PBEsol gives Zr2Ag (I4/mmm) (+0.75% biaxial strain in the (001) plane) a basal-plane resistivity scaling figure of merit (ρ_0λ) of 16.11 10⁻¹⁶ Ω m², a ρλ along the c-axis of 13.46 10⁻¹⁶ Ω m², an elastic strain energy of 0.325 meV/atom and a mean in-plane stress σ_∥ (positive = tensile) of 0.545 GPa.
LDA predicts that CuInTe2 (I-42d) has a formation energy per atom of -0.21 eV per atom. When it is measured, the formation enthalpy is -107.1 kJ/mol.
r2SCAN+SOC gives Al3Ag (P4/mmm, No. 123) (remark: doubtful) a mean Fermi speed of 9.884 10⁵ m/s.
MEAM (force field) predicts that PtCu3 (Pm-3m) (-1.2% uniaxial strain along [001]) has a lowest q = 0 optical phonon frequency ν_opt (minus sign if imaginary) of 106.6 cm^-1.
LAK gives NaCl-type LiI a volume per atom of 28.5 Å³ per atom. In experiments on it, the volume is 27.00 Å³/atom (diffraction).
PBEsol gives MgAgAs-type LuPtSb a theoretical density of 12.15 g/cm³, an average nearest-neighbor distance of 2.795 Å, a lattice parameter a of 6.454 Å and an average distance from the Pt site to its 8 nearest neighbors of 2.795 Å. Experiment gives it a = 6.468 Å (powder XRD).
PBEsol gives TaV3 (Fm-3m, No. 225) a DOS near E_F (about ±0.4 eV) of 1.548 states/eV per atom, a Voigt–Reuss–Hill shear modulus of 39.69 GPa, a VRH Young's modulus of 111.5 GPa, a highest Γ-point phonon frequency of the simulation cell of 248.0 cm^-1, an alloy formation energy referenced to the Im-3m phases of vanadium and tantalum of 47.40 meV/atom and a Poisson's ratio (Hill) of 0.405.
AM05 gives HgZn2S3 (P3m1, No. 156) a stiffness matrix element C13 of 43.56 GPa, a stiffness matrix element C33 of 122.1 GPa, a stiffness matrix element C44 of 23.17 GPa, a Poisson's ratio (Hill) of 0.325, a longitudinal acoustic velocity (polycrystalline average) of 4.291 km s⁻¹ and a polycrystalline transverse sound velocity of 2.184 km s⁻¹.